{"formula": "Au4FBr3", "sg": "Cmm2", "xc": "HSE06+D3(BJ)", "calculated widest gap near the Fermi level [eV]": 2.122, "calculated gap between filled and empty levels [eV]": 2.122}
{"formula": "GaAgS2", "sg": "Pna2_1", "experimental value": "GaAgS2 (Pna21): band gap = 2.7 eV (nanostructure, 295 K, optical absorption)", "xc": "DD-RSH-CAM", "calculated widest gap near the Fermi level [eV]": 2.883, "calculated gap between filled and empty levels [eV]": 2.883}
{"formula": "Ga5InAs4Sb2", "sg": "P3m1", "xc": "HSE06 hybrid DFT", "calculated widest gap near the Fermi level [eV]": 0.303, "calculated gap between filled and empty levels [eV]": 0.303}
{"formula": "SnInI3", "sg": "Cmcm", "case": "bromine-on-iodine substitution (site 2 of 2), 1/18 substitution", "xc": "BEEF-vdW", "calculated widest gap near the Fermi level [eV]": 1.675, "calculated gap between filled and empty levels [eV]": 1.675}
{"formula": "Sr3Sn2O7", "sg": "Cmcm", "xc": "HSE06 hybrid DFT", "calculated widest gap near the Fermi level [eV]": 4.139, "calculated gap between filled and empty levels [eV]": 4.139}
{"formula": "Zn6S2Se3Te", "sg": "Cm", "xc": "DD-PBE0", "calculated widest gap near the Fermi level [eV]": 2.131, "calculated gap between filled and empty levels [eV]": 2.131}
{"formula": "2H-WTe2", "case": "iridium-on-tungsten substitution, 1/8 substitution", "experimental value": "WTe2 (1T', 6-layer polytype): band gap = 0.06 eV (quantum spin Hall monolayer on bilayer graphene/6H-SiC, ARPES)", "xc": "r2SCAN meta-GGA", "calculated widest gap near the Fermi level [eV]": 0.214, "calculated gap between filled and empty levels [eV]": 0.000}
{"formula": "chalcopyrite AlAgTe2", "experimental value": "band gap = 2.27 eV (300 K, room-temperature measurement quoted from Tell et al.)", "xc": "B3LYP", "calculated widest gap near the Fermi level [eV]": 2.190, "calculated gap between filled and empty levels [eV]": 2.190}
{"formula": "LaCuO2", "sg": "P63/mmc", "xc": "PBEsol+D3(BJ)", "calculated widest gap near the Fermi level [eV]": 2.500, "calculated gap between filled and empty levels [eV]": 2.500}
{"formula": "ZnSiO3", "sg": "Ibam", "case": "gallium-on-silicon substitution, 1/8 substitution", "xc": "r²SCAN+rVV10", "calculated widest gap near the Fermi level [eV]": 3.330, "calculated gap between filled and empty levels [eV]": 0.439}
{"formula": "Ge2Si", "sg": "C2221", "xc": "HSE06 hybrid DFT", "calculated widest gap near the Fermi level [eV]": 1.294, "calculated gap between filled and empty levels [eV]": 1.294}
{"formula": "PbCr2Tl2O8", "sg": "R-3m", "xc": "revPBE0", "calculated widest gap near the Fermi level [eV]": 4.384, "calculated gap between filled and empty levels [eV]": 4.384}
{"formula": "ZrS2", "case": "selenium-on-sulfur substitution in a sheet, 5.56% Se doping", "xc": "HSE06 hybrid DFT", "calculated widest gap near the Fermi level [eV]": 1.992, "calculated gap between filled and empty levels [eV]": 1.992}
{"formula": "wurtz-stannite GaCd2AgSe4", "experimental value": "band gap = 1.7 eV (293 K, optical absorption edge)", "xc": "DFT-LDA", "calculated widest gap near the Fermi level [eV]": 0.264, "calculated gap between filled and empty levels [eV]": 0.264}
{"formula": "LaOAt", "case": "2D form", "xc": "HSE06 hybrid DFT", "calculated widest gap near the Fermi level [eV]": 4.393, "calculated gap between filled and empty levels [eV]": 4.393}
{"formula": "GaZnNO", "sg": "Pca2_1", "case": "phosphorus-on-nitrogen substitution, 1/8 substitution", "xc": "r2SCAN meta-GGA", "calculated widest gap near the Fermi level [eV]": 1.522, "calculated gap between filled and empty levels [eV]": 1.522}
{"formula": "half-Heusler IrZrAs", "case": "neutral arsenic vacancy, simulation box of 48 atoms", "xc": "DFT (PBEsol)", "calculated widest gap near the Fermi level [eV]": 0.477, "calculated gap between filled and empty levels [eV]": 0.000}
{"formula": "Ac2NOCl", "sg": "P3m1", "case": "Br substituting for Cl, 1 in 9", "xc": "DD-r²SCANH", "calculated widest gap near the Fermi level [eV]": 3.490, "calculated gap between filled and empty levels [eV]": 3.490}
{"formula": "Ti2Lu2O7", "sg": "C2/m", "case": "neutral oxygen vacancy (3-fold site), simulation box of 33 atoms", "xc": "HSE06 hybrid DFT", "calculated widest gap near the Fermi level [eV]": 3.419, "calculated gap between filled and empty levels [eV]": 2.036}
{"formula": "α-AlAgO2", "case": "molybdenum-on-aluminum substitution, 1/7 substitution", "experimental value": "undoped AlAgO2 (3-layer polytype, R-3m): band gap = 3.2 eV (powder, diffuse reflectance)", "xc": "HSE06 hybrid DFT", "calculated widest gap near the Fermi level [eV]": 1.372, "calculated gap between filled and empty levels [eV]": 1.372, "net spin moment of the cell [μB]": 3}
{"formula": "CoAuNa2O4", "sg": "Amm2", "case": "nitrogen-on-oxygen substitution (5-fold site), 1/16 substitution", "xc": "HSE06 hybrid DFT", "remark": "not the ground state", "calculated widest gap near the Fermi level [eV]": 2.873, "calculated gap between filled and empty levels [eV]": 2.873, "net spin moment of the cell [μB]": 9, "largest spin moment on one atom [μB]": 1.935}
{"formula": "WO3", "sg": "P-42_1m", "case": "germanium-on-tungsten substitution, 1/8 substitution", "experimental value": "undoped WO3 (phase not stated): band gap = 2.8 eV (indirect, approximate)", "xc": "DFT-LDA", "remark": "doubtful: the moment doesn't fit the electron count, so bands are partly filled on this k-mesh", "calculated widest gap near the Fermi level [eV]": 1.153, "calculated gap between filled and empty levels [eV]": 0.000}
{"formula": "In8P5As3", "sg": "Cm", "case": "gallium-on-indium substitution (site 4 of 6), 12.5% Ga doping", "xc": "TASK", "calculated widest gap near the Fermi level [eV]": 1.313, "calculated gap between filled and empty levels [eV]": 1.313}
{"formula": "Ga3In5Se7S", "sg": "P1", "case": "neutral indium interstitial, simulation box of 32 atoms", "xc": "r²SCAN+rVV10", "calculated widest gap near the Fermi level [eV]": 0.907, "calculated gap between filled and empty levels [eV]": 0.000}